{"formula": "SbSeCl", "case": "N substituting for Se in a sheet, 1 in 10", "xc": "r²SCAN", "remark": "doubtful: it includes the strain energy of another functional's geometry", "substitutional energy [eV]": 2.15}
{"formula": "BaPt2GeBi(010)", "sg": "P2_1/m, no. 11", "case": "thickness t = 9.3 Å", "xc": "GGA-PBEsol", "work function [eV]": 3.64}
{"formula": "SrCu12", "sg": "C2/m, no. 12", "case": "neutral Cu vacancy (V_Cu) (12-fold site), 26 atoms/cell", "xc": "r²SCAN", "average outward movement of the atoms coordinating the defect site [Å]": -0.010, "greatest distance moved by any host atom [Å]": 0.219}
{"formula": "Mg6Ga5N", "sg": "R-3c", "case": "Si substituting for Ga (10-fold site), 1 in 10", "xc": "WC", "near-Fermi-level density of states (DOS, window half-width ≈ 0.4 eV) [states/eV per atom]": 0.289}
{"formula": "Mg9LaRh3", "sg": "P-1, no. 2", "case": "neutral Mg vacancy (V_Mg) (next to 1 La, 6 Mg and 3 Rh), 26 atoms/cell", "xc": "r2SCAN+SOC", "near-Fermi-level density of states (DOS, window half-width ≈ 0.4 eV) [states/eV per atom]": 0.509}
{"formula": "Mg6CdZnO8", "sg": "Cmmm", "case": "neutral H interstitial, 32-atom cell, from the pure elements", "xc": "PBEsol+D3", "remark": "doubtful: it includes the strain energy of another functional's geometry", "energy of formation [eV]": 2.28}
{"formula": "BaFe2P2O8", "sg": "R-3, no. 148", "expt.": "ordered moment = 5 μB (for Fe, powder neutron diffraction)", "xc": "vdW-DF-cx", "largest on-site spin moment [μ_B]": 3.558}
{"formula": "PdRhSe3", "sg": "R-3", "case": "neutral He interstitial, 30-atom cell", "xc": "r²SCAN", "greatest distance moved by any host atom [Å]": 0.074}
{"formula": "MoReS3Se", "sg": "P2/m, no. 10", "xc": "rVV10", "lowest zone-centre optic mode frequency (negative when imaginary) [cm⁻¹]": 24.76}
{"formula": "Hf5NbRu6", "sg": "Immm, no. 71", "xc": "r2SCAN-L", "near-Fermi-level density of states (DOS, window half-width ≈ 0.4 eV) [states/eV per atom]": 0.533}
{"formula": "Te2As2S", "sg": "P-1", "case": "sheet, 1 layer", "xc": "HISS", "ionization potential [eV]": 5.64}
{"formula": "B2 PtAl", "sg": "Pm-3m", "case": "(110) surface, 8.6 Å film", "xc": "r²SCAN", "surface energy per unit area [J/m2]": 1.06}
{"formula": "Mo3W3Si2", "sg": "R32", "xc": "HSE", "bulk modulus B0 [GPa]": 293}
{"formula": "Au3Ag7Sn", "sg": "P3m1, no. 156", "case": "neutral Ag vacancy (V_Ag) (next to 8 Ag, 2 Au and 1 Sn), 33 atoms/cell", "xc": "GGA-PBEsol", "near-Fermi-level density of states (DOS, window half-width ≈ 0.4 eV) [states/eV per atom]": 0.296}
{"formula": "Cs2TeI4(101)", "sg": "I4/mmm, no. 139", "case": "thickness t = 12.9 Å", "xc": "SevenNet-l3i5 (machine-learned potential)", "surface energy per unit area [J/m2]": 0.03}
{"formula": "Bi2S2Se(010)", "sg": "Immm, no. 71", "case": "thickness t = 13.8 Å", "xc": "HISS", "remark": "doubtful: it includes the strain energy of another functional's geometry", "surface energy per unit area [J/m2]": 0.20}
{"formula": "CoCrS2Br2", "sg": "P2_1/m, no. 11", "case": "atomically thin sheet, 1L", "xc": "r2SCAN+rVV10", "electron affinity χ [eV]": 5.68}
{"formula": "MgPb2Sn2S5(11-20)", "sg": "R3m, no. 160", "case": "thickness t = 8.0 Å", "xc": "HSE", "ionization potential [eV]": 5.02}
{"formula": "TiRe3Pd10Cu2", "sg": "Pmmm, no. 47", "xc": "r²SCAN", "remark": "doubtful: it includes the strain energy of another functional's geometry", "enthalpy of mixing ΔH_mix from the I4/mmm end members Ti2Pd5Cu and Re2Pd5Cu [meV per atom]": -5.058}
{"formula": "Y8As3Te4Se", "sg": "R-3m, no. 166", "xc": "r2SCAN-L", "near-Fermi-level density of states (DOS, window half-width ≈ 0.4 eV) [states/eV per atom]": 0.404}
{"formula": "TaFeRhZn", "sg": "F-43m", "case": "(110) surface, 10.6 Å film", "xc": "r²SCAN", "near-Fermi-level density of states (DOS, window half-width ≈ 0.2 eV) [states/eV per atom]": 0.546, "DOS spin polarization near EF [%]": -16.25, "largest on-site spin moment [μ_B]": 2.580}
{"formula": "Ca2VO3", "sg": "C2/m, no. 12", "case": "Ti dopant on a vanadium site (Ti_V), 1-in-8 replacement", "xc": "GGA-PBEsol", "net spin magnetisation per cell [μ_B]": 1, "largest on-site spin moment [μ_B]": 2.072}
{"formula": "Hf2PtS6", "sg": "C2/m", "xc": "MACE-MPA-0+D3(BJ) (machine-learned potential)", "volume per atom [Å3/atom]": 20.4}
{"formula": "TiVSi4(001)", "sg": "C2/m, no. 12", "case": "thickness t = 14.2 Å", "xc": "HSE", "near-Fermi-level density of states (DOS, window half-width ≈ 0.2 eV) [states/eV per atom]": 0.304}
{"formula": "InAl4P4As(100)", "sg": "Imm2, no. 44", "case": "thickness t = 7.9 Å", "xc": "MS1", "electron affinity χ [eV]": 4.09}
{"formula": "V3Mo3Sn2", "sg": "R32, no. 155", "case": "neutral Mo vacancy (Vac_Mo), 32 atoms per supercell, pure elements as reference", "xc": "r²SCAN", "energy of formation [eV]": 2.59}
{"formula": "Mg2YPt9", "sg": "P4/mmm, no. 123", "case": "Ca dopant on a Mg site (Ca_Mg), 1-in-4 replacement", "xc": "r2SCAN+SOC", "near-Fermi-level density of states (DOS, window half-width ≈ 0.4 eV) [states/eV per atom]": 0.741}
{"formula": "BaAgCuSeS", "sg": "C2/m, no. 12", "xc": "MACE-MPA-0 (machine-learned potential)", "remark": "doubtful: the cell and its end members may not have kept one structure", "enthalpy of mixing ΔH_mix from the Cmme end members BaAgCuSe2 and BaAgCuS2 [meV per atom]": 5.015}
{"formula": "In2GaAl3As6", "sg": "P31m", "xc": "r²SCAN", "lattice parameter a [Å]": 7.105, "c-axis length [Å]": 6.748}
{"formula": "Ca4IrCu", "sg": "C2/c", "xc": "GGA-PBEsol", "ΔHf [eV per atom]": -0.18}
{"formula": "Hf2SnSe4Te2", "sg": "P3m1, no. 156", "xc": "HSE06+D3(BJ)", "near-Fermi-level density of states (DOS, window half-width ≈ 0.4 eV) [states/eV per atom]": 0.112}
{"formula": "Nb5Mo3", "sg": "P4/mmm, no. 123", "case": "neutral Nb vacancy (V_Nb) (site 2 of 3), 32 atoms/cell", "xc": "HISS", "near-Fermi-level density of states (DOS, window half-width ≈ 0.4 eV) [states/eV per atom]": 0.752}